With HSE06, we obtain for Na2CoTeO6 (Cc) a calculated smallest direct band-gap energy E_g,dir of 3.22 eV and a bandgap calculated with spin–orbit coupling (SOC) of 3.21 eV.
With r²SCAN, we obtain for ordered Ga0.5Al1.5O3 (R-3) a C15 of 0.0 GPa.
Calculations on Sc4SBr6 (Pbam) with r2SCAN+rVV10 yield a Bader volume averaged over Sc sites of 11.2 Å3, a Bader volume averaged over S sites of 25.1 Å3 and a Bader volume averaged over Br sites of 34.1 Å3.
With HSE06, we obtain for C10H11AuIN3 (P-1) a calculated smallest direct band-gap energy E_g,dir of 3.30 eV, a bandgap calculated with spin–orbit coupling (SOC) of 3.12 eV and a calculated minimum vertical band gap in the presence of SOC of 3.12 eV.
With r²SCAN, we obtain for SrCaZnAs2 (Cmc21) a band gap E_g neglecting spin-orbit coupling (r2SCAN) of 1.07 eV.
Calculations on copper thiochromite (Pnma) with r²SCAN yield an EFG tensor eigenvalue V_zz for Cu of 3.56 ×10²¹ V/m², an EFG asymmetry parameter η at the Cu site of 0.96, a magnitude of C_Q(Cu) of 18.9 MHz and a highest NQR transition frequency for Cu of 10.8 MHz.
With r2SCAN+rVV10, we obtain for RbKRu2S4 (C2) a cell volume per atom of 24.6 Å³/atom.
With r2SCAN+rVV10, we obtain for PON3H6 (P21/c) a cell volume per atom of 8.5 Å³/atom. In the lab, it shows a volume of 9.05 Å³/atom (diffraction).
With r²SCAN, we obtain for CsRb3Os2O8 (P-3m1) a 2p orbital population per O atom (occupied states) of 4.9 and an occupied O 2p band centre relative to the VBM of -4.55 eV.
Calculations on Ca4PdCu3 (Pmm2) with r²SCAN yield a 4d orbital population per Pd atom (occupied states) of 9.7, a mean energy of the filled palladium 4d states measured from the Fermi level of -3.02 eV, a 3d orbital population per Cu atom (occupied states) of 9.9 and a mean energy of the filled copper 3d states measured from the Fermi level of -2.98 eV.
With r2SCAN+rVV10, we obtain for La6GeSi2Br3 (C2/m) a mean atoms-in-molecules (AIM) charge on La of 1.45 e, a mean atoms-in-molecules (AIM) charge on Ge of -1.96 e, a mean atoms-in-molecules (AIM) charge on Si of -1.99 e and a mean atoms-in-molecules (AIM) charge on Br of -0.92 e.
With r²SCAN, we obtain for La2YScP4 (P2/m) (remark: metallic, and in good metals electrons carry most of the heat) a bulk modulus divided by modulus of rigidity of 1.57, a P-wave velocity V_P of 5.81 km s⁻¹, a shear sound velocity of 3.41 km s⁻¹, a mean sound speed of 3.78 km s⁻¹, a Debye characteristic temperature of 389 K and a κ_ph,min of 0.84 W/(m K).
Calculations on Ti2NbZnN (P4/mmm) with r²SCAN yield a reflectance at a wavelength of 450 nm of 54 %, a reflectance at a wavelength of 550 nm of 55 %, a reflectance at a wavelength of 633 nm of 55 % and a reflectance at a wavelength of 650 nm of 55 %.
With r2SCAN+rVV10, we obtain for PbCr4Se8 (R-3m) a cell volume per atom of 24.1 Å³/atom.
Calculations on Cs2TlCaCl5 (P4/mmm) with r2SCAN+rVV10 yield a nearest-neighbour Ca–Cl distance of 2.61 angstrom, a nearest-neighbour Tl–Cl distance of 3.11 angstrom and a nearest-neighbour Cs–Cl distance of 3.34 angstrom.
With r²SCAN, we obtain for WSiO5 (C2/c) a Bader volume averaged over W sites of 8.5 Å3, a Bader volume averaged over Si sites of 2.8 Å3 and a Bader volume averaged over O sites of 15.4 Å3.
Calculations on Mg15In (P-6m2) with r²SCAN yield an In 5s partial density of states at the Fermi level per eV per In atom of 0.086 and an In 5p partial density of states at the Fermi level per eV per In atom of 0.46.
Calculations on C4H4Mn3O10P2 (P-1) with r2SCAN+U+rVV10 yield an effective density of states in the valence band at 300 K of 6.1e+20 cm⁻³, a VB1–VB2 splitting in the spin channel of the VBM of 0.01 eV and a ΔE to VB top of opposite spin of 0.37 eV.
With HSE06, we obtain for Sr2TaN3 (Cmcm) a calculated VBM–CBM gap of 1.79 eV.
Calculations on ZrCr2Al5 (I4/mmm) with r²SCAN yield a nearest-neighbour Cr–Al distance of 2.62 angstrom and a nearest-neighbour Zr–Al distance of 2.87 angstrom.
Calculations on RaFeAtO6 (P312) with r2SCAN+U yield an EFG tensor eigenvalue V_zz for O of 13.3 ×10²¹ V/m², an EFG asymmetry parameter η at the O site of 0.23, a magnitude of C_Q(O) of 8.26 MHz and a highest NQR transition frequency for O of 2.45 MHz.
Calculations on HgUCl4 (C2/c) with r2SCAN+rVV10 yield a cell volume per atom of 33.1 Å³/atom.
With r²SCAN, we obtain for NaAgV2O4F4 (P2/c) a hole effective mass along c of 9.9 m₀ and a hole mass along the b-axis of 37 m₀.
With r²SCAN, we obtain for Mg2Rh5PdB2 (P4/mbm) a hyperbolic bandwidth of 0.00 eV and a mean imaginary dielectric constant ε₂ due to interband transitions at wavelengths of 800 to 2500 nm of 36.